DFT-r2SCAN gives Pb2HgSnTe4 (space group No. 160) an atomic volume of 32.7 Å³ per atom. MS1 predicts that tetragonal ZrPbO$_{4}$ (space group #109) has an atomic volume of 13.7 Å³ per atom. DFT-HSE06 predicts that KAgH2 (space group C2/m) has an atomic volume of 20.0 Å³ per atom. DFT-PBEsol predicts that PbSi5 (space group Imm2) has an atomic volume of 22.6 Å³ per atom. PET-OMAD-S (machine-learned potential) predicts that orthorhombic La$_{2}$SSe$_{2}$ (space group #71) has an atomic volume of 33.1 Å³ per atom. DFT-PBEsol predicts that tetragonal W$_{2}$SiP (space group #99) has an atomic volume of 13.7 Å³ per atom. vdW-DF-C09 predicts that rhombohedral LiNi (space group #166) has an atomic volume of 12.3 Å³ per atom. r²SCAN+D3(BJ)-ATM gives In5N2As3 (space group I-4m2) an atomic volume of 22.2 Å³ per atom. DFT-PBEsol gives Ba2SrCaC4O12 (space group No. 6) an atomic volume of 13.7 Å³ per atom. MACE-MPA-0 (machine-learned potential) gives orthorhombic Al$_{3}$Ga$_{2}$P$_{3}$Se$_{3}$ (space group #25) an atomic volume of 22.9 Å³ per atom. SevenNet-0 (machine-learned potential) predicts that tetragonal SrYSn$_{4}$ (space group #119) (remark: doubtful: it relaxed to a cell whose proportions differ from the given one's by over 8%) has an atomic volume of 31.2 Å³ per atom. DFT-PBEsol predicts that rhombohedral KNa$_{2}$Sb (space group #160) has an atomic volume of 35.7 Å³ per atom. DFT-r2SCAN predicts that cubic TiRuCoGa (space group #216) (pressure: 2 GPa) has an atomic volume of 12.9 Å³ per atom. PET-OMAD-S (machine-learned potential) predicts that Sc2InGaN4 (space group R-3m) has an atomic volume of 11.1 Å³ per atom. DFT (LDA) gives GeSe (space group P3m1) (remark: doubtful: it relaxed to a cell whose proportions differ from the given one's by over 8%) an atomic volume of 23.3 Å³ per atom. Experiment gives GeSe (Pnma) a volume of 22.91 Å³/atom (diffraction). DFT-PBEsol gives trigonal AlSiP (space group #156) (-3% (0001) biaxial strain) an atomic volume of 19.5 Å³ per atom. DFT-r2SCAN gives cubic Ba$_{2}$NbSnO$_{6}$ (space group #225) an atomic volume of 14.9 Å³ per atom. MEAM (force field) gives rock-salt NbC (space group #225) (-1% (110) biaxial strain) an atomic volume of 11.7 Å³ per atom. In the lab, unstrained NbC (Fm-3m) shows a volume of 11.16 Å³/atom (diffraction). DFT-PBEsol gives rhombohedral CsScS$_{2}$ (space group #166) an atomic volume of 24.8 Å³ per atom. HSE06+D3(BJ) predicts that trigonal NbReSSe$_{3}$ (space group #156) has an atomic volume of 18.8 Å³ per atom. DFT (LDA) gives In2Al2PSb3 (space group P-4m2) an atomic volume of 28.6 Å³ per atom. DFT-r2SCAN predicts that rock-salt TiN (space group Fm-3m) has an atomic volume of 9.5 Å³ per atom. Experimentally, it has a volume of 9.49 Å³/atom (diffraction). HISS gives tetragonal V$_{7}$W (space group #139) an atomic volume of 13.3 Å³ per atom. TM predicts that CdGaAlSSe3 (space group P1) has an atomic volume of 24.5 Å³ per atom.